1. tetragonal Nb6MoRu [No. 139], (100) facet, 4.5 Å slab: HSE06 hybrid DFT D(E) averaged from about 0.2 eV below to about 0.2 eV above E_F 0.876 states/eV per atom
2. monoclinic FeTa2O6 [No. 12]: DFT-LDA highest spin moment of any atom 3.588 μB; vs experiment: FeTa2O6 (P42/mnm): ordered moment 4.08 μB (for Fe)
3. tetragonal NaLi2CrO4 [No. 121], strontium substitutional on sodium, on 1 of 4 sublattice sites: r2SCAN meta-GGA (remark: doubtful) substitutional energy -2.3 eV
4. monoclinic FeCoNiB3 [No. 8]: PBEsol+DMFT highest long-lived on-site d-electron moment in the paramagnetic (PM) phase 0.746 μB, largest instantaneous d-electron local moment 1.822 μB
5. hexagonal Zr6FeAl2 [No. 189], neutral antisite iron on the aluminum sublattice, 27 atoms per supercell: HSE06 hybrid DFT D(E) averaged from about 0.4 eV below to about 0.4 eV above E_F 0.817 states/eV per atom
6. rhombohedral ZnIn2SnO6 [No. 146]: HSE06 hybrid DFT computed maximum gap around the Fermi energy 2.977 eV, computed HOMO-LUMO gap 2.977 eV
7. tetragonal HfTiNiSi2 [No. 119]: r2SCAN meta-GGA cell length a 3.803 Å, unit-cell parameter c 10.53 Å
8. TlMnCl3 [Pnma]: HSE06 hybrid DFT volume per atom 26 Å³/atom
9. SrTeF6 [C2/m]: r2SCAN meta-GGA (remark: doubtful) reciprocal of the direction-averaged inverse hole effective mass 1.265 m0
10. orthorhombic TlSbO4 [No. 65]: HSE06 hybrid DFT computed electronic band gap 1.0 eV
11. Sc4CuC2Sb [P-6m2], Sn substituting for Sb, 1 in 4: optB88-vdW (remark: doubtful: it includes the strain energy of another functional's geometry) substitutional energy 0.4 eV
12. orthorhombic Pd2Cd3In3 [No. 38]: DFT (PBEsol) (remark: doubtful: it relaxed to a cell whose proportions differ from the given one's by over 8%) formation energy from the elements -0.3 eV/atom
13. orthorhombic Nb3Ge [No. 63]: HSE12s D(E) averaged from about 0.4 eV below to about 0.4 eV above E_F 0.508 states/eV per atom
14. trigonal HfTi3C2As2 [No. 156], (11-20) facet, 6.4 Å slab: HSE06 hybrid DFT work function Φ 3.9 eV
15. Ca3VN3 [Cmcm], Cr substituting for V, 1 in 4: r2SCAN+rVV10 total magnetic moment per cell 1 μB, highest spin moment of any atom 0.763 μB
16. tetragonal CoPt4Ni [No. 123], (110) facet, 7.7 Å slab: AM05 work function Φ 5.2 eV
17. orthorhombic AgCNS [No. 58]: r2SCAN meta-GGA cell length a 6.942 Å, lattice constant b 11.25 Å, unit-cell parameter c 4.107 Å, D_calc 3.438 g/cm^3, mean nearest-neighbor separation 1.541 Å, average nearest-neighbor distance for sulfur atoms 1.644 Å; vs experiment: a = 7.043, b = 11.219, c = 4.083 Å (diffraction, on the paper's own axes); AgCNS (C2/c): density 3.746 g/cm³
18. orthorhombic Cd6HgSe3Te4 [No. 44]: r2SCAN meta-GGA cell length a 4.525 Å, lattice constant b 4.526 Å, unit-cell parameter c 44.37 Å
19. Pt3Ni4 [R-3m]: PET-OMat-S (machine-learned potential) Hill shear modulus 66.51 GPa, Young's modulus (Voigt–Reuss–Hill average) 181.0 GPa, elastic stiffness c11 363.3 GPa, elastic stiffness c12 172.5 GPa, elastic stiffness c13 141.2 GPa, elastic stiffness c33 317.9 GPa
20. monoclinic Y3Sc3In2N8 [No. 6], neutral yttrium interstitial, 32-atom cell, μ_i = μ_i(pure element): DFT (PBEsol) formation energy 7.6 eV
21. trigonal Sr3TaTi2O9 [No. 164]: r2SCAN meta-GGA D(E) averaged from about 0.4 eV below to about 0.4 eV above E_F 0.204 states/eV per atom
22. tetragonal Sr4ZnIn [No. 123], neutral boron interstitial, 24-atom cell, μ_i = μ_i(pure element): r2SCAN meta-GGA formation energy 1.4 eV
23. monoclinic Ta4WC2N3 [No. 8], neutral tantalum-site vacancy (next to 3 C and 3 N), 30-atom cell, μ_i = μ_i(pure element): optPBE-vdW (remark: doubtful: it includes the strain energy of another functional's geometry) formation energy 4.1 eV
24. orthorhombic Hg3SeTe2 [No. 44], (010) facet, 6.8 Å slab: DFT (PBEsol) specific surface energy 0.2 J/m^2